{"formula": "argutite (GeO2)", "case": "-0.8% uniaxial strain along [100]", "xc": "GW (G0W0@PBE)", "computed minimum direct band gap [eV]": 3.087, "measured": "unstrained GeO2 (rutile, P42/mnm): band gap = 4.6 eV"}
{"formula": "Sn5Ge3O8", "sg": "Cm", "xc": "r²SCAN+rVV10", "computed minimum direct band gap [eV]": 2.253}
{"formula": "InGaS3", "sg": "R-3, #148", "case": "+1.5% uniaxial strain along [0001]", "xc": "HSE06@PBE", "computed minimum direct band gap [eV]": 1.173, "measured": "unstrained InGaS3 (P61): band gap = 2.73 eV (imaging spectroscopic ellipsometry)"}
{"formula": "SnC", "sg": "F-43m", "case": "on the lattice of WC", "xc": "DFT-HSE06", "computed minimum direct band gap [eV]": 2.822}
{"formula": "Si2GeO6", "sg": "C2, #5", "case": "+1.6% biaxial strain in the (010) plane", "xc": "HSE06@PBE", "computed minimum direct band gap [eV]": 6.568}
{"formula": "B3AlIn2N6", "sg": "P31m, #157", "xc": "PBE0", "computed minimum direct band gap [eV]": 3.932}
{"formula": "CdZnS2", "sg": "P-4m2", "case": "+1% biaxial strain in the (110) plane, other dimensions held", "xc": "HSE06@PBE", "computed minimum direct band gap [eV]": 2.247}
{"formula": "geikielite (MgTiO3)", "case": "at 10 GPa", "xc": "HSE03", "computed minimum direct band gap [eV]": 5.100, "measured": "MgTiO3 (R-3) at ambient pressure: band gap = 3.7 eV (298 K)"}
{"formula": "Ga2S2Te", "sg": "I4_1md, #109", "xc": "HSE06@PBE", "computed minimum direct band gap [eV]": 3.065}
{"formula": "InGaAlAs3", "sg": "Pmm2", "case": "+0.75% uniaxial strain along [001]", "xc": "PBE0", "computed minimum direct band gap [eV]": 1.968}
{"formula": "TiS2", "case": "free-standing 2D crystal", "xc": "GLLB-SC", "computed minimum direct band gap [eV]": 1.000}
{"formula": "w-BN", "sg": "P6_3mc, #186", "case": "+1.5% biaxial strain in the (0001) plane", "xc": "PBE+D3(BJ)", "computed minimum direct band gap [eV]": 8.070, "measured": "BN (hexagonal (layered), P63/mmc): smallest direct gap = 6.42 eV (film, 300 K, photocurrent excitation spectroscopy)"}